## V4Mo3 [R-3m]
MACE-MPA-0 (machine-learned potential) results
bulk elastic modulus: 256 GPa

## beta-cristobalite SiO2 [I-42d]
DFT (r2SCAN) results
unit-cell edge length a: 4.962 Å
c-axis length: 7.325 Å
ρ: 2.213 g/cm3
avg. NN distance r_NN: 1.613 Å
mean bond length at the Si site for 4-fold coordination: 1.613 Å
observed: a = 5.07, c = 7.17 Å (β-cristobalite); SiO2 (amorphous, quartz glass): density = 2210 kg/m³ (293 K)

## BiSc3SeTe5 [Cm]
r²SCAN+rVV10 results
remark: doubtful
m_h* (harmonic average over directions): 0.553 m_e

## RuPd3Si8 [Pm-3m]
DFT (r2SCAN) results
heat of formation: -0.24 eV atom⁻¹

## In2AlSb3 [Cm]
HSE12s results
electronic DOS in a window of about ±0.2 eV centered on the Fermi energy: 0.325 states/eV per atom

## SbVO4 [C2]
PBEsol+U results
V/N: 16.2 Å^3/atom

## B2 CuPd, at 4 gigapascals
hybrid DFT (HSE06) results
V/N: 13.2 Å^3/atom
observed: CuPd (Pm-3m) at ambient pressure: volume = 13.34 Å³/atom (diffraction)

## Rb2SrSn2Se4 [C2/m]
DFT (r2SCAN) results
electron band mass: 0.33 m_e

## SnHfO4 [Cmmm], at 9 gigapascals
WC results
computed smallest direct gap: 2.615 eV

## ordered Mg0.5Cd0.5Se [Pmc21]
DFT (r2SCAN) results
computed band-gap energy: 2.12 eV

## NbOFBr2 [C2]
r²SCAN+D3(BJ) results
ρ: 4.106 g/cm3
avg. NN distance r_NN: 2.108 Å
unit-cell edge length a: 12.53 Å
b: 3.904 Å
c-axis length: 10.54 Å
angle between the a and c axes of the conventional cell: 115.5 degrees

## InGa2Al [Pmmm]
DFT (r2SCAN) results
electronic DOS in a window of about ±0.2 eV centered on the Fermi energy: 0.390 states/eV per atom
mean Fermi velocity ⟨v_F⟩: 10.71 10⁵ m/s
isotropically averaged Drude plasma energy: 9.886 eV
(ρλ)_avg over directions: 7.121 10⁻¹⁶ Ω m²